First-principles data

monoclinic CaTiSi2O7 (No. 5)
functional: r²SCAN
refractive index for light polarized at θ = 21° from z and φ = 180° from x: 1.879
nb: 1.913
refractive index for light polarized at θ = 69° from z and φ = 0° from x: 1.925

triclinic ZnIn3AsTe4 (No. 1)
functional: r2SCAN and r2SCAN+rVV10
refractive index for light polarized at θ = 7° from z and φ = 163° from x: 3.049
refractive index for light polarized at θ = 83° from z and φ = −25° from x: 3.065
refractive index for light polarized at θ = 89° from z and φ = 65° from x: 3.079

orthorhombic BaSrMgAsP (No. 36)
functional: r²SCAN
index of refraction for a-polarized light: 2.752
nb: 2.733
n (E ∥ c): 2.731

rhombohedral Zn4TeSe3 (No. 160)
functional: r²SCAN
ordinary index of refraction no (E ⊥ c): 2.616
n (E ∥ c): 2.610

rhombohedral Cd4SeS3 (No. 160)
functional: r²SCAN
ordinary index of refraction no (E ⊥ c): 2.403
n (E ∥ c): 2.394
experiment: CdSe0.25S0.75 (alloy, P63mc): refractive index 2.32 (film, transmission)

rhombohedral YInS2 (No. 160)
functional: r²SCAN
ordinary index of refraction no (E ⊥ c): 2.764
n (E ∥ c): 2.942

monoclinic BaHfGe2O7 (No. 5)
functional: r²SCAN
refractive index for light polarized at θ = 28° from z and φ = 180° from x: 1.839
nb: 1.861
refractive index for light polarized at θ = 62° from z and φ = 0° from x: 1.896

CsDySiS4 (P212121)
functional: r2SCAN and r2SCAN+rVV10
index of refraction for a-polarized light: 2.161
nb: 2.120
n (E ∥ c): 1.953

monoclinic MgSnAsP (No. 9)
functional: r2SCAN and r2SCAN+rVV10
refractive index for light polarized at θ = 87° from z and φ = 0° from x: 2.931
nb: 2.935
refractive index for light polarized at θ = 3° from z and φ = 180° from x: 3.044

orthorhombic Mg2InPN4 (No. 31)
functional: r²SCAN
index of refraction for a-polarized light: 2.251
nb: 2.069
n (E ∥ c): 2.175

tetragonal CuAuAl2Te4 (No. 82)
functional: r²SCAN
ordinary index of refraction no (E ⊥ c): 3.069
n (E ∥ c): 3.039

monoclinic GaAl2Sb3 (No. 9)
functional: r2SCAN and r2SCAN+rVV10
nb: 3.383
refractive index for light polarized at θ = 58° from z and φ = 180° from x: 3.383
refractive index for light polarized at θ = 32° from z and φ = 0° from x: 3.388

trigonal GaSiAsSe (No. 156)
functional: r2SCAN and r2SCAN+rVV10
ordinary index of refraction no (E ⊥ c): 3.010
n (E ∥ c): 2.521

layered perovskite La2Ti2O7 (No. 4)
functional: r²SCAN
refractive index for light polarized at θ = 1° from z and φ = 180° from x: 2.206
nb: 2.296
index of refraction for a-polarized light: 2.316

SrAgRhF6 (P312)
functional: r²SCAN
ordinary index of refraction no (E ⊥ c): 1.621
n (E ∥ c): 1.539

orthorhombic Bi2OSe2 (No. 36)
functional: r2SCAN and r2SCAN+rVV10
index of refraction for a-polarized light: 3.736
nb: 3.479
n (E ∥ c): 3.261

trigonal MgZn4Se5 (No. 156)
functional: r²SCAN
ordinary index of refraction no (E ⊥ c): 2.424
n (E ∥ c): 2.413

monoclinic SrHfSi2O7 (No. 5)
functional: r²SCAN
refractive index for light polarized at θ = 19° from z and φ = 180° from x: 1.741
nb: 1.774
refractive index for light polarized at θ = 71° from z and φ = 0° from x: 1.788

chalcopyrite MgGeSb2
functional: r2SCAN and r2SCAN+rVV10
ordinary index of refraction no (E ⊥ c): 3.552
n (E ∥ c): 3.716

orthorhombic Ag3VSe2S2 (No. 35)
functional: r²SCAN
index of refraction for a-polarized light: 2.408
nb: 2.467
n (E ∥ c): 2.414

tetragonal La2AgCuO2Te2 (No. 115)
functional: r²SCAN
ordinary index of refraction no (E ⊥ c): 2.811
n (E ∥ c): 2.691

orthorhombic BaZnGeSe4 (No. 40)
functional: r2SCAN and r2SCAN+rVV10
index of refraction for a-polarized light: 2.289
nb: 2.291
n (E ∥ c): 2.545

orthorhombic SrGeSe2 (No. 26)
functional: r²SCAN
index of refraction for a-polarized light: 3.566
nb: 2.950
n (E ∥ c): 2.744

tetragonal Al2BiAs (No. 122)
functional: r2SCAN and r2SCAN+rVV10
ordinary index of refraction no (E ⊥ c): 3.320
n (E ∥ c): 3.335